DFT results

According to hybrid DFT (HSE06), silicon on the titanium site in ilmenite-type nickel titanate (1 out of 8) (remark: not the ground state) has a theoretical largest spacing between adjacent energy levels near the Fermi level of 3.959 eV, a theoretical energy gap between occupied and unoccupied states of 3.959 eV, a total spin magnetic moment of the cell of 16 Bohr magnetons and a maximum spin magnetic moment on a single atom of 1.715 Bohr magnetons.
According to DFT (r2SCAN), a neutral boron interstitial defect in MoCuAl$_{10}$ in P-1 (simulation box of 36 atoms) has a density of states within about 0.4 eV of the Fermi energy of 0.421 states/eV per atom.
In experiments on InAs (wurtzite, P63mc), the band gap is 0.44 eV (nanostructure, 300 K, polarized photocurrent spectroscopy). At the hybrid DFT (HSE06) level, 2H-indium arsenide shows a theoretical largest spacing between adjacent energy levels near the Fermi level of 0.493 eV and a theoretical energy gap between occupied and unoccupied states of 0.493 eV.
According to DFT (r2SCAN), PdPt$_2$Sb$_2$ in R-3m has a formation energy of -0.42 eV per atom.
According to N12, the (10-10) surface of Y$_3$Au$_5$ in P-62m (12.6 Å slab) (remark: doubtful: it includes the strain energy of another functional's geometry) has a surface energy of 1.26 J m-2.
According to optB88-vdW, the (110) surface of LaYInGa in F-43m (10.5 Å slab) has a workfunction of 3.43 eV.
At the DFT-PBEsol level, the (010) surface of Sr$_2$PtZn in P2$_1$/m (6.6 Å slab) shows a surface energy of 0.72 J m-2.
According to DFT-PBEsol, the (110) surface of Ni$_2$Ge$_3$O$_8$ in C2/m (4.9 Å slab) has an ionization potential (IP) of 5.96 eV.
At the DFT (r2SCAN) level, a neutral missing scandium atom (next to 4 Sc and 8 Y) in Y$_5$Sc$_3$ in P4mm (Y-rich environment, 32 atoms per supercell) shows a formation enthalpy of 2.04 eV.
At the DFT (LDA) level, the (11-20) surface of LiTiTe$_2$ in P-3m1 (9.7 Å slab) shows a density of states within about 0.2 eV of the Fermi energy of 0.587 states/eV per atom, a degree of spin polarisation around E$_F$ of 19.64 % and a maximum spin magnetic moment on a single atom of 0.252 Bohr magnetons.
At the DFT (r2SCAN) level, arsenic on the silicon site in Ti$_2$RhSi$_2$ in P4/mbm (1 out of 12) shows an energy of substitution of 0.31 eV.
At the PBEsol+DMFT level, the (001) surface of CrCoP in Pnma (6.6 Å slab) shows a largest paramagnetic-state d-shell local moment at long times of 3.447 Bohr magnetons and a largest instantaneous d-electron local moment of 3.701 Bohr magnetons.
According to DFT-PBEsol, Hf4Zr2AlAs2 in Amm2 has an atomic volume of 19.3 Å³ per atom.
According to PET-OMAD-S (machine-learned potential), a neutral missing molybdenum atom (site 1 of 3) in WMo in Amm2 (Mo-rich environment, 36 atoms per supercell) has a formation enthalpy of 3.32 eV.
Experimentally, MgGeO3 (Pbca) has an optical gap of 5.68 eV (polycrystal, 295 K, diffuse reflectance). According to B1WC, post-perovskite magnesium metagermanate has a theoretical largest spacing between adjacent energy levels near the Fermi level of 4.478 eV and a theoretical energy gap between occupied and unoccupied states of 4.478 eV.
According to hybrid DFT (HSE06), the (100) surface of CaMnRuGe$_2$ in I-4m2 (6.0 Å slab) has a workfunction of 4.02 eV.
According to hybrid DFT (HSE06), RbKMgSnTe4 in I222 has a hole effective mass (harmonic mean over directions) of 0.674 m₀ and a mixing energy relative to K$_2$MgSnTe$_4$ and Rb$_2$MgSnTe$_4$ in the I-42m structure of 1.896 meV atom⁻¹.
At the hybrid DFT (HSE06) level, V3AsN in Cmcm shows a density of states within about 0.4 eV of the Fermi energy of 0.516 states/eV per atom.
At the DFT (r2SCAN) level, the (010) surface of IrCoNiAl$_3$ in Amm2 (6.2 Å slab) shows a density of states within about 0.2 eV of the Fermi energy of 0.382 states/eV per atom, a degree of spin polarisation around E$_F$ of -14.45 % and a maximum spin magnetic moment on a single atom of 1.465 Bohr magnetons.
At the r2SCAN+rVV10 level, PdNiTe in Pnma shows an atomic volume of 16.4 Å³ per atom.
At the PET-OMat-S (machine-learned potential) level, Ti8AlS9 in R3m (close pair) shows a pair association energy (negative favors association) of -0.032 eV.
At the SCAN+rVV10 level, Mg$_2$RhIn in Cmcm shows a theoretical band gap of 0.00 eV.
At the PET-OMat-S (machine-learned potential) level, a neutral Fe vacancy in Fe4CoPd2Ni in P4/mmm (32-atom cell, from the pure elements) shows a formation enthalpy of 1.44 eV.
According to HSE06+D3, Hf$_4$TeSe$_3$H$_4$I$_4$ in R3m has a ρ of 7.851 g cm⁻³, an average nearest-neighbor distance ⟨d$_{NN}$⟩ of 2.451 Å, a unit-cell parameter a of 7.309 Å, a cell length c of 21.81 Å, an avg. distance from Te to its 6 NNs of 2.880 Å and an avg. distance from Se to its 6 NNs of 2.718 Å.